Computed values

formula  symmetry  case  functional  remark  mean atomic volume [Å³ per atom]  observed
Ba4 Ge1 Se1 Te4  R3m, rhombohedral  -  PW91  -  38.9  -
Ruddlesden-Popper Ba$_{2}$RuO$_{4}$  -  uniaxial strain ε = -2% along [100]  DFT-PBEsol  -  14.8  -
rock-salt LuS  Fm-3m  -  DFT-r2SCAN  -  19.2  volume = 19.21 Å³/atom (diffraction)
Au1 In3 Ni2  Cmmm, orthorhombic  -  DFT (LDA)  -  17.9  -
Pb$_{2}$FeTaO$_{6}$ (lead iron tantalate)  P4/mmm, tetragonal  -  DFT-r2SCAN  not the ground state; doubtful  12.8  -
Ta2V3CN4  P3m1  -2.4% biaxial strain in the (10-10) plane  DFT-PBE  -  9.4  -
C4 Si3 Sn1  P$\bar{4}$3m, cubic  uniaxial strain ε = -1% along [111]  DFT-PBE  -  11.7  -
Al2 As3 Ga1  P3m1, trigonal  -  DFT-PBE  -  23.6  -
Ga1 Ge2 S5 Sc1  P3m1, trigonal  -  rev-vdW-DF2  -  19.9  -
Bi1 La1 O6 Ru2  P4/mmm, tetragonal  -  DFT-PBEsol  -  12.1  -
Al1 In1 N6 Sc4  C2/m, monoclinic  uniaxial strain ε = +2% along [001]  DFT-r2SCAN  -  11.2  -
WMoSeTe3  P3m1  +1.2% biaxial strain in the (0001) plane  rev-vdW-DF2  -  24.7  -